First-principles data

Q: What does PBEsol give for Ga3AlN3As (space group Cm, No. 8)?
A: The V/N is 13.5 A^3/atom.

Task: estimate the r2SCAN result for CuZn intermetallic (space group Pm-3m, No. 221) (in the unit cell of AuZn).
Answer: bulk modulus K 32 GPa
Measurements on unstrained CuZn (Pm-3m) find a bulk modulus of 116.2 GPa (298 K, adiabatic).

Q: What does rev-vdW-DF2 give for Ga2SeS (space group P-6m2) (-1.2% biaxial strain in the (0001) plane)?
A: The V/N is 23.0 A^3/atom.

Q: What does LDA give for In2TeSe (space group P-6m2, No. 187)?
A: The formation energy per atom is -0.39 eV per atom.

Task: estimate the LDA result for NaCl-type tin antimonide (remark: doubtful: it includes the strain energy of another functional's geometry).
Answer: formation energy per atom -0.03 eV per atom

Task: estimate the PET-OMAD-S (machine-learned potential) result for Al7P2As5 (space group R3m, No. 160) (remark: without LO-TO splitting).
Answer: highest phonon wavenumber at q = 0 (without LO–TO splitting) 441 cm⁻¹

Q: What does r2SCAN give for LaBe intermetallic (space group Pm-3m, No. 221) (remark: without LO-TO splitting)?
A: The highest phonon wavenumber at q = 0 (without LO–TO splitting) is 298 cm⁻¹.

Q: What does GW (G0W0@PBE) give for NaBiTi2O6 (NBT) (space group P4mm, No. 99) (at 4 GPa)?
A: The theoretical energy gap is 3.92 eV.
As measured, Bi0.5Na0.5TiO3 (rhombohedral perovskite, R3c) at ambient pressure has a band gap of 3.3 eV.

Q: What does r2SCANh give for Ga2SbB3N6 (space group R3) (at 3 GPa)?
A: The theoretical minimum vertical band gap is 3.548 eV.

Q: What does HSE06@PBE give for Hf3ZrO8 (hafnium zirconium oxide) (space group Pmm2, No. 25)?
A: The theoretical energy gap is 6.38 eV.

Q: What does MACE-MPA-0+D3(BJ) (machine-learned potential) give for LuGaAl2O6 (lutetium gallium aluminum oxide) (space group R3, No. 146)?
A: The elastic constant C44 is 95.75 GPa, the Poisson's ratio from the Hill-averaged bulk and shear moduli is 0.296, the polycrystalline longitudinal sound velocity is 7.062 km s⁻¹, the polycrystalline transverse sound velocity is 3.800 km s⁻¹ and the θ_D from the mean sound velocity is 587.3 K.

Q: What does PBEsol give for HfZrTiN3 (space group P3m1) (+0.8% uniaxial strain along [11-20])?
A: The density of states N(E) averaged over approximately E_F ± 0.2 eV is 0.342 states/eV per atom, the E(ε) − E(0) is 0.761 meV per atom and the applied uniaxial stress (σ > 0 for tension) is 3.031 GPa.

Q: What does PBE give for PbSi4C5 (space group P3m1, No. 156)?
A: The V/N is 12.0 A^3/atom.

Task: estimate the r2SCAN result for TiSn3S4Se4 (space group Cm) (+1.5% uniaxial strain along [100]).
Answer: E(ε) − E(0) 1.122 meV per atom and applied uniaxial stress (σ > 0 for tension) 1.015 GPa

Task: estimate the optB88-vdW result for 1T-PtSe2 (space group P-3m1) (remark: doubtful: it relaxed to a cell whose proportions differ from the given one's by over 8%).
Answer: elastic constant C44 21.24 GPa, Poisson's ratio from the Hill-averaged bulk and shear moduli 0.239, polycrystalline longitudinal sound velocity 2.993 km s⁻¹, polycrystalline transverse sound velocity 1.753 km s⁻¹ and θ_D from the mean sound velocity 206.1 K

Q: What does WC give for layered hexagonal aluminium nitride?
A: The energy relative to wurtzite is 96.28 meV per atom.